Computed values

Q: What does PBE give for TiWNa₂S₄ (P3m1) (pressurized to 1 GPa)?
A: The spin polarization around the Fermi energy is -8.12 %.

Q: What does PBE+D2 give for TiMoH (Cm) (remark: doubtful: it includes the strain energy of another functional's geometry)?
A: The E_f is -0.18 eV/atom.

Q: What does PBE0@PBE give for Li₂BiNbO₆ (R-3)?
A: The theoretical bandgap energy is 3.54 eV.

Task: estimate the PET-OMat-S (machine-learned potential) result for TiNb₂Si₆ (C222).
Answer: wavenumber of the lowest-lying optical phonon at the Brillouin zone centre (negative if imaginary) 134.3 cm⁻¹

Q: What does PET-OMAD-S (machine-learned potential) give for In₅Sb₄Bi (I-4m2)?
A: The elastic tensor component C44 is 27.37 GPa.

Q: What does PBEsol+D3 give for Mg₂ZnO₃ (P-3m1) ((11-20) plane strained biaxially by +0.5%)?
A: The mh* (harmonic average over directions) is 1.066 m_0.

Q: What does PW91 give for Na₃NbO₈ (I-42m) ((001) plane strained biaxially by +1%)?
A: The electron band mass is 2.39 m_0.

Task: estimate the PBEsol result for Ta₃As₅ (Pmmm) (pressurized to 8 GPa).
Answer: density of electronic states g(E) within roughly 0.2 eV on either side of the Fermi level 0.528 states/eV per atom

Task: estimate the r²SCAN result for LaTiNO₂ (Pmma).
Answer: theoretical Eg^dir 1.137 eV

Q: What does LDA give for FePtNi₆ (Pmm2) (remark: doubtful: it includes the strain energy of another functional's geometry)?
A: The E_f is -0.03 eV/atom.

Q: What does revPBE give for TiO2 (P3121)?
A: The volume per atom is 20.3 Å³ per atom.
In experiments on TiO2 (P42/mnm), the volume is 10.41 Å³/atom (diffraction).

Q: What does PBE give for MgSb2 (I4/mmm) (remark: doubtful: it includes the strain energy of another functional's geometry)?
A: The total-energy difference E − E_P21/m is 73.05 meV atom⁻¹.

Task: estimate the LAK result for Pd₂CuBi (P-6m2).
Answer: density of electronic states g(E) within roughly 0.2 eV on either side of the Fermi level 0.435 states/eV per atom and mean carrier speed at the Fermi energy 6.410 10⁵ m/s

Q: What does revTPSS give for Ru₃Cu₄Al₃ (Pm)?
A: The density of electronic states g(E) within roughly 0.2 eV on either side of the Fermi level is 0.527 states/eV per atom.

Q: What does PBE give for Al2PSb (R3m)?
A: The volume per atom is 25.2 Å³ per atom.

Task: estimate the GFN1-xTB (tight binding) result for Ga₆Al₂PAs₇ (P3m1).
Answer: elastic tensor component C44 21.91 GPa, VRH Poisson's ratio 0.275, theoretical Vickers hardness (Hv, empirical model) 4.440 GPa, aggregate compressional wave velocity VP 4.539 km s⁻¹, isotropic aggregate VS 2.530 km s⁻¹ and elastic Debye temperature θD 294.0 K

Task: estimate the PBEsol result for InAlN₂ (P3m1) ((11-20) plane strained biaxially by -2%).
Answer: strain component in the direction normal to (11-20) 1.751 %

Q: What does PET-MAD-S 1.6+D3(BJ) (machine-learned potential) give for Bi₂Sb₂Se₃Te₃ (Cm)?
A: The wavenumber of the lowest-lying optical phonon at the Brillouin zone centre (negative if imaginary) is 32.99 cm⁻¹.

Q: What does PBE+D3(BJ) give for CuSn₃O₄ (P4mm) (remark: not the ground state)?
A: The net magnetization is 0.10 μB/atom.

Task: estimate the PBEsol result for ReMoO₆ (Pmm2) ([010] axis strained uniaxially by -1.5%).
Answer: longest Mo bond length in the first coordination shell 2.056 Å and avg. transverse strain εT 0.224 %

Q: What does PET-MAD-S 1.6 (machine-learned potential) give for alpha-Zr (P63/mmc) (-2.4% biaxial strain in the (0001) plane)?
A: The strain energy is 14.63 meV atom⁻¹ and the average in-plane stress (σxx + σyy)/2 (tensile > 0) is -4.147 GPa.

Task: estimate the LDA result for V₄Zn₅ (I4/mmm) ((001) plane strained biaxially by -0.8%).
Answer: density of electronic states g(E) within roughly 0.2 eV on either side of the Fermi level 0.677 states/eV per atom, strain energy 0.832 meV atom⁻¹ and average in-plane stress (σxx + σyy)/2 (tensile > 0) -1.079 GPa

Task: estimate the r²SCAN result for MgCdHgSe₃ (P3m1) ((11-20) plane strained biaxially by +1.6%).
Answer: volume per atom 28.7 Å³ per atom

Q: What does PBE give for CoNiAl₂ (Fm-3m)?
A: The net magnetization is 0.21 μB/atom.

Task: estimate the HSE06 result for YAl₃B₂N₆ (P3m1).
Answer: theoretical Eg^dir 3.586 eV

Task: estimate the MACE-MPA-0 (machine-learned potential) result for α-HGaO₂ (Pnma) ([010] axis strained uniaxially by +1.5%).
Answer: strain energy 1.345 meV atom⁻¹ and uniaxial stress σ (positive in tension) 3.336 GPa

Q: What does GFN1-xTB (tight binding) give for wurtzite GaP (P63mc)?
A: The volume per atom is 22.5 Å³ per atom.
In the lab, GaP (F-43m) shows a volume of 20.24 Å³/atom (diffraction).

Q: What does GW (G0W0@PBE) give for wurtzite GaN (P63mc) (+1% biaxial strain in the (0001) plane)?
A: The theoretical bandgap energy is 2.97 eV.
In experiments on unstrained GaN (2H, P63mc), the band gap is 3.39 eV (direct).

Task: estimate the SevenNet-l3i5 (machine-learned potential) result for YScO3 (P3m1).
Answer: volume per atom 12.7 Å³ per atom

Task: estimate the PBEsol result for Ge₃Si (P3m1) ((0001) plane strained biaxially by -1.2%).
Answer: lattice constant a 3.913 Å, lattice constant c 13.11 Å, density ρ 4.700 g/cm³, avg. NN distance rNN 2.409 Å, shortest Si nearest-neighbour distance 2.399 Å and longest Si bond length in the first coordination shell 2.419 Å

Task: estimate the PBEsol result for TiSiO₄ (P2₁/c).
Answer: volume per atom 9.1 Å³ per atom

Task: estimate the PBE result for ScInAl₂N₄ (Pm).
Answer: E_f -0.98 eV/atom